With GW (G0W0 from LDA), we obtain for K2Te [Fm-3m, #225] a calculated direct gap Eg,dir of 3.537 eV. With HSE06@PBE, we obtain for MoWO6 [Amm2] (+1.6% biaxial strain in the (001) plane, other dimensions held) a calculated direct gap Eg,dir of 2.991 eV. With B3LYP, we obtain for BaAg2ZrTe4 [Cmm2, #35] (-0.5% [010] uniaxial strain) a calculated direct gap Eg,dir of 2.675 eV. Calculations on a 2D slab of ScGe2SbS5 (+0.5% in-plane biaxial strain) with DFT (PBE) yield a calculated direct gap Eg,dir of 0.890 eV. With HSE06@PBE, we obtain for RbAlSiO4 [P63] (+1.5% uniaxial strain along [11-20]) a calculated direct gap Eg,dir of 6.216 eV. Calculations on HfGeO4 [Cmmm, #65] with DFT (PBE) yield a calculated direct gap Eg,dir of 1.505 eV. Calculations on Na3BN2 [P21/c] (+0.8% biaxial strain in the (100) plane) with HSE06@PBE yield a calculated direct gap Eg,dir of 2.999 eV. With DFT (PBE), we obtain for Ge2Si3C5 [P3m1] a calculated direct gap Eg,dir of 3.202 eV. With DFT-LDA, we obtain for CdZnS2 [P3m1] a calculated direct gap Eg,dir of 1.294 eV. Calculations on GeBi2Sb2Te7 [P-3m1, #164] with hybrid DFT (HSE06) (remark: doubtful: the step to a band edge, which was taken from another method's bands, may not hold here) yield a calculated direct gap Eg,dir of 0.492 eV. Calculations on NaLiTaNbO6 [R3] (-2.4% biaxial strain in the (0001) plane, other dimensions held) with DFT (PBE) yield a calculated direct gap Eg,dir of 3.381 eV. With GW (G0W0 from PBE), we obtain for InGaS2 [P-6m2, #187] a calculated direct gap Eg,dir of 1.879 eV. Calculations on Cd2Zn3Se4Te [Imm2] (+3% biaxial strain in the (001) plane) with r2SCAN+D4 yield a calculated direct gap Eg,dir of 1.126 eV. With r2SCAN+D3(BJ), we obtain for AlSe [C2/m] a calculated direct gap Eg,dir of 2.524 eV. Calculations on MgTiO3 [R3m, #160] with LDA (VWN) yield a calculated direct gap Eg,dir of 3.120 eV. Experimentally, MgTiO3 (R-3) has a band gap of 3.7 eV (298 K). With DFT (PBE), we obtain for Sc2Y3GaN6 [P4mm, #99] (in the unit cell of Sc2In3GaN6) (remark: doubtful: the gap is so narrow that the bands may be crossed or inverted) a calculated direct gap Eg,dir of 0.122 eV. With PBEsol0, we obtain for HfSeS [P-3m1, #164] (+3% isotropic strain within the (0001) plane) a calculated direct gap Eg,dir of 2.555 eV. With DFT (PBE), we obtain for Lu2GaAlO6 [R3, #146] (in the unit cell of In2GaAlO6) a calculated direct gap Eg,dir of 3.828 eV. Calculations on Bi2GaAlO6 [P-6m2] with PBE0@PBE yield a calculated direct gap Eg,dir of 3.589 eV. With RPBE, we obtain for NaPO3 [R-3c, #167] (+3% (0001) biaxial strain, out-of-plane dimension fixed) a calculated direct gap Eg,dir of 3.878 eV. With hybrid DFT (HSE06), we obtain for Y2O2Se [I4/mmm] (at 6 GPa) a calculated direct gap Eg,dir of 3.669 eV. With DFT (PBEsol), we obtain for rutile MnF2 [P42/mnm] (remark: doubtful) a calculated direct gap Eg,dir of 1.978 eV. Measurements on MnF2 (P42/mnm) find a band gap of 9.0 eV (rutile). With DFT (r2SCAN), we obtain for KLaZr2O6 [I-42m, #121] (-3.6% isotropic strain within the (001) plane) a calculated direct gap Eg,dir of 4.491 eV. Calculations on 2H-WSSe (-1% isotropic strain within the (0001) plane) with HSE06@PBE yield a calculated direct gap Eg,dir of 2.296 eV. Measurements on WSSe (alloy, P63/mmc) find an optical gap of 1.77 eV (1 layer, micro-photoluminescence peak). Calculations on Ga3AlAs4 [P-4m2, #115] (+1% isotropic strain within the (001) plane) with GW (G0W0 from PBE) yield a calculated direct gap Eg,dir of 1.291 eV. Experimentally, Ga0.75Al0.25As (alloy, F-43m) has a band gap of 1.81 eV (film, 300 K, direct, reflectivity). Calculations on YScSi2O7 [C2, #5] (+2% isotropic strain within the (010) plane) with PBE0 yield a calculated direct gap Eg,dir of 7.526 eV. With DFT (PBE), we obtain for Pb2SSe [R-3m, #166] a calculated direct gap Eg,dir of 0.466 eV. As measured, PbS0.5Se0.5 (alloy, Fm-3m) has a band gap of 0.33 eV (300 K). With DFT (r2SCAN), we obtain for Mg6WSO12 [R-3, #148] a calculated direct gap Eg,dir of 3.445 eV. With HSE06@PBE, we obtain for LaBiAl2O6 [P4/nbm, #125] a calculated direct gap Eg,dir of 4.489 eV. With DFT (PBEsol), we obtain for RbNaCO3 [P3m1, #156] (ε = -1.5% along [0001], all other strain components zero) a calculated direct gap Eg,dir of 3.007 eV. Calculations on TaNbO5 [C2/m, #12] (under 6 GPa) with HSE06@PBE yield a calculated direct gap Eg,dir of 4.056 eV. Calculations on PbSi5N8 [R-3m, #166] (+1.5% isotropic strain within the (0001) plane) with GFN1-xTB (tight binding) yield a calculated direct gap Eg,dir of 1.582 eV.